Computed values

compound	symmetry	system	theory	result	experimental value
Fe₂CoPd	P4/mmm	+3% shear strain between [100] and [001]	PBEsol	net magnetic moment μ 1.84 μB per atom	-
MgNiO₂	R3̄m	+2.4% biaxial strain in the (0001) plane	PW91	average electron effective mass 1.87 m₀	-
α-Ga₄GeO₈	C2/m	-	PBE	V/N 11.4 Å³ per atom	volume 10.84 Å³/atom (diffraction)
gamma′-Pt₃Al	-	-	r²SCAN	DOS within ~0.2 eV of E_F 0.636 states/eV per atom; mean magnitude of the group velocity on the Fermi surface 4.026 10⁵ m/s	-